Computed values

TiV3Mo2C3 (P3m1) / r2SCAN / DOS near E_F (about ±0.2 eV) 0.576 states/eV per atom
orthorhombic FeB (Cmcm) / HSE12s / DOS near E_F (about ±0.2 eV) 0.166 states/eV per atom / near-E_F spin polarization -25.13 % / largest atomic spin magnetic moment 3.310 μ_B [measured: FeB (Pnma): ordered moment = 1.1 μB (for Fe, 4 K, magnetisation)]
tetragonal ScAuGaAl4 (P4/mmm) / HSE06 / DOS near E_F (about ±0.2 eV) 0.264 states/eV per atom / polycrystalline shear modulus in the Voigt-Reuss-Hill approximation 27.46 GPa / Hill Young's modulus E_H 74.88 GPa / C11 177.3 GPa / C12 30.51 GPa / C13 69.26 GPa
tetragonal Sc3CuNi2 (P4/mmm) / rev-vdW-DF2 / DOS near E_F (about ±0.2 eV) 0.701 states/eV per atom